DFT results

B6Ni20Sc3 (No. 225) by DFT-PBE => volume 10.3 Å³ per atom
fluorite CdF2 (Fm-3m) by r2SCAN+D3(BJ) (remark: doubtful; without LO-TO splitting) => highest zone-center phonon 327 cm⁻¹; vs experiment: highest zone-centre phonon = 315 cm⁻¹ (300 K, Raman scattering)
N5Nb3Ti2 (No. 12), +2% uniaxial strain along [100] by DFT (r2SCAN) => longest distance from Nb to its first shell of neighbours 2.237 Å, mean transverse strain -0.620 %
GeScSbTe4, sheet by hybrid DFT (HSE06) (remark: doubtful: the step to a band edge, which was taken from another method's bands, may not hold here) => computed smallest direct gap 0.201 eV